{"formula": "Ba2SbTaO6", "sg": "P4/mmm", "case": "at 8 GPa", "xc": "WC", "remark": "doubtful", "electronic density of states near the Fermi level (within about 0.2 eV) [states/eV per atom]": 0.128}
{"formula": "CoNiGe4", "sg": "R-3m", "case": "-1% uniaxial strain along [0001]", "xc": "LDA", "electronic density of states near the Fermi level (within about 0.2 eV) [states/eV per atom]": 0.316, "total energy per atom referenced to zero strain [meV atom⁻¹]": 0.584, "longitudinal stress in uniaxial tension (+) or compression (−) [GPa]": -1.414}
{"formula": "Co6FeMn", "sg": "No. 123", "case": "-0.8% biaxial strain in the (110) plane", "xc": "vdW-DF-cx", "remark": "doubtful", "electronic density of states near the Fermi level (within about 0.2 eV) [states/eV per atom]": 1.398, "spin polarisation near the Fermi level [%]": -20.59, "highest spin magnetic moment among all atomic sites [μB]": 2.463}
{"formula": "tungsten diarsenide", "sg": "No. 12", "xc": "PW91", "electronic density of states near the Fermi level (within about 0.2 eV) [states/eV per atom]": 0.413}
{"formula": "hafnium monosilicide", "sg": "No. 65", "xc": "LDA+SOC", "electronic density of states near the Fermi level (within about 0.2 eV) [states/eV per atom]": 0.469}
{"formula": "Fe4N", "sg": "Pm-3m", "expt.": "ordered moment 2.01 μB (E2_1 cubic, for Fe, 3c site)", "xc": "GGA-PBE", "electronic density of states near the Fermi level (within about 0.2 eV) [states/eV per atom]": 1.055, "spin polarisation near the Fermi level [%]": -42.94, "highest spin magnetic moment among all atomic sites [μB]": 2.918}
{"formula": "B2 CuZr", "case": "+0.75% biaxial strain in the (001) plane", "xc": "r²SCAN", "electronic density of states near the Fermi level (within about 0.2 eV) [states/eV per atom]": 1.386, "mean magnitude of the group velocity on the Fermi surface [10⁵ m/s]": 2.914, "total energy per atom referenced to zero strain [meV atom⁻¹]": 0.223, "half-trace of the in-plane stress tensor (compression negative) [GPa]": 0.330}
{"formula": "Pb4C3Ge", "sg": "No. 115", "case": "+1% biaxial strain in the (001) plane", "xc": "r²SCAN+D3(BJ)", "electronic density of states near the Fermi level (within about 0.2 eV) [states/eV per atom]": 0.189}
{"formula": "Al3NiPt", "sg": "No. 156", "case": "-1.6% uniaxial strain along [1-100]", "xc": "GGA-PBE", "electronic density of states near the Fermi level (within about 0.2 eV) [states/eV per atom]": 0.215, "total energy per atom referenced to zero strain [meV atom⁻¹]": 2.252, "longitudinal stress in uniaxial tension (+) or compression (−) [GPa]": -3.032}
{"formula": "C54 titanium disilicide", "sg": "No. 70", "case": "+0.75% uniaxial strain along [010]", "xc": "GGA-PBE", "electronic density of states near the Fermi level (within about 0.2 eV) [states/eV per atom]": 0.363}
{"formula": "NiCuV", "sg": "No. 44", "case": "on the lattice of VPtNi", "xc": "RPBE", "electronic density of states near the Fermi level (within about 0.2 eV) [states/eV per atom]": 0.816, "mean magnitude of the group velocity on the Fermi surface [10⁵ m/s]": 2.860}
{"formula": "Ti3CN2", "sg": "No. 164", "case": "+1.5% biaxial strain in the (0001) plane", "xc": "GGA-PBE", "electronic density of states near the Fermi level (within about 0.2 eV) [states/eV per atom]": 0.403, "total energy per atom referenced to zero strain [meV atom⁻¹]": 7.603, "half-trace of the in-plane stress tensor (compression negative) [GPa]": 8.176}
{"formula": "WZrN2", "sg": "No. 187", "xc": "r²SCAN", "electronic density of states near the Fermi level (within about 0.2 eV) [states/eV per atom]": 0.108}
{"formula": "ordered Zr0.25Ti0.75N", "sg": "No. 221", "xc": "revPBE", "electronic density of states near the Fermi level (within about 0.2 eV) [states/eV per atom]": 0.445}
{"formula": "W3GeSi5", "sg": "No. 42", "xc": "r²SCAN", "remark": "doubtful", "electronic density of states near the Fermi level (within about 0.2 eV) [states/eV per atom]": 0.076}
{"formula": "GaEuO3", "sg": "No. 12", "case": "+1.6% uniaxial strain along [100], other dimensions held", "xc": "GGA-PBEsol", "electronic density of states near the Fermi level (within about 0.2 eV) [states/eV per atom]": 0.885, "spin polarisation near the Fermi level [%]": 100, "highest spin magnetic moment among all atomic sites [μB]": 5.984, "total energy per atom referenced to zero strain [meV atom⁻¹]": 2.142, "longitudinal stress in uniaxial tension (+) or compression (−) [GPa]": 3.038}
{"formula": "B2 nickel monoaluminide", "case": "at 4 GPa", "expt.": "NiAl (Pm-3m) at ambient pressure: melting point 1955 K (differential thermal analysis)", "xc": "r²SCAN", "electronic density of states near the Fermi level (within about 0.2 eV) [states/eV per atom]": 0.388, "mean magnitude of the group velocity on the Fermi surface [10⁵ m/s]": 7.718, "T_m [K]": 2261}
{"formula": "AlFe3Si", "sg": "No. 221", "xc": "LAK", "remark": "doubtful", "electronic density of states near the Fermi level (within about 0.2 eV) [states/eV per atom]": 0.673, "spin polarisation near the Fermi level [%]": -60.64}
{"formula": "PbSiCSn", "sg": "No. 160", "case": "on the lattice of GeSiCSn", "xc": "rev-vdW-DF2", "electronic density of states near the Fermi level (within about 0.2 eV) [states/eV per atom]": 0.307}
{"formula": "Li2HfVO4", "sg": "P4/mmm", "xc": "GGA-PBEsol", "electronic density of states near the Fermi level (within about 0.2 eV) [states/eV per atom]": 0.261, "spin polarisation near the Fermi level [%]": 45.67, "highest spin magnetic moment among all atomic sites [μB]": 1.697}
{"formula": "TaZrGe2Si2", "sg": "No. 5", "xc": "GGA-PBEsol", "electronic density of states near the Fermi level (within about 0.2 eV) [states/eV per atom]": 0.255}
{"formula": "PtNiSi", "sg": "F-43m", "xc": "GGA-PBE", "electronic density of states near the Fermi level (within about 0.2 eV) [states/eV per atom]": 0.604, "mean magnitude of the group velocity on the Fermi surface [10⁵ m/s]": 6.703}
{"formula": "MoTiN2", "sg": "No. 187", "case": "-3% biaxial strain in the (10-10) plane, other dimensions held", "xc": "r²SCAN", "electronic density of states near the Fermi level (within about 0.2 eV) [states/eV per atom]": 0.324, "mean magnitude of the group velocity on the Fermi surface [10⁵ m/s]": 2.380}
{"formula": "ordered Zr0.5Ti0.5N", "sg": "No. 123", "xc": "GGA-PBEsol", "electronic density of states near the Fermi level (within about 0.2 eV) [states/eV per atom]": 0.403, "mean magnitude of the group velocity on the Fermi surface [10⁵ m/s]": 7.508}